DFT results

At the PBE+D3(BJ) level, boehmite (HAlO2) [Cmc2_1] (-0.8% biaxial strain in the (010) plane) shows a lattice constant a of 2.852 Å, a lattice constant b of 11.98 Å, a lattice constant c of 3.691 Å, a density of 3.160 g/cm³, a mean distance to the nearest neighbour of 1.444 Å and a shortest distance from O to its first shell of neighbours of 1.013 Å. In experiments on HAlO2 (Cmc21), a = 2.876, b = 12.24, c = 3.709 Å (diffraction, on the paper's own axes). In experiments on unstrained HAlO2 (diaspore, α, Pnma), the density is 3400 kg/m³, or 3.4 g/cm³ (298 K). According to PBEsol, InBGe [P6_3/mmc] has a lattice constant a of 3.519 Å, a lattice constant c of 10.06 Å, a density of 6.100 g/cm³ and a mean distance to the nearest neighbour of 2.433 Å. According to PBE+D3(BJ), Zn2SbBr [P3m1] (+1% uniaxial strain along [1-100]) has a lattice constant a of 4.422 Å, a lattice constant c of 6.874 Å, a density of 4.792 g/cm³, a mean distance to the nearest neighbour of 2.588 Å, a shortest distance from Br to its first shell of neighbours of 2.708 Å and a longest distance from Br to its first shell of neighbours of 2.925 Å. At the PBE level, Zr2MnCoSe2 [R3m] (-2% biaxial strain in the (0001) plane) shows a lattice constant a of 4.077 Å, a lattice constant c of 20.63 Å, a density of 7.620 g/cm³, a mean distance to the nearest neighbour of 2.502 Å, a shortest distance from Zr to its first shell of neighbours of 2.501 Å and a longest distance from Zr to its first shell of neighbours of 2.880 Å. At the PBEsol level, ordered Ta0.25Nb0.75P [C2] (-2% uniaxial strain along [100]) shows a lattice constant a of 4.598 Å, a lattice constant b of 11.40 Å, a lattice constant c of 4.688 Å, a density of 7.886 g/cm³, a mean distance to the nearest neighbour of 2.488 Å and a shortest distance from P to its first shell of neighbours of 2.487 Å. At the rev-vdW-DF2 level, HfMoS2Te2 [P3m1] (+1.6% biaxial strain in the (0001) plane) shows a lattice constant a of 3.548 Å, a lattice constant c of 13.07 Å, a density of 6.921 g/cm³, a mean distance to the nearest neighbour of 2.606 Å, a shortest distance from Hf to its first shell of neighbours of 2.505 Å and a longest distance from Hf to its first shell of neighbours of 2.505 Å. At the PBE+U level, Rb3Mn2CoF9 [P6_3/mmc] shows a lattice constant a of 6.103 Å and a lattice constant c of 14.98 Å. At the PBEsol level, YSc6N7 [R-3m] (-1% biaxial strain in the (0001) plane) shows a lattice constant a of 3.171 Å, a lattice constant c of 55.18 Å, a density of 4.736 g/cm³, a mean distance to the nearest neighbour of 2.246 Å, a shortest distance from Y to its first shell of neighbours of 2.341 Å and a longest distance from Y to its first shell of neighbours of 2.341 Å.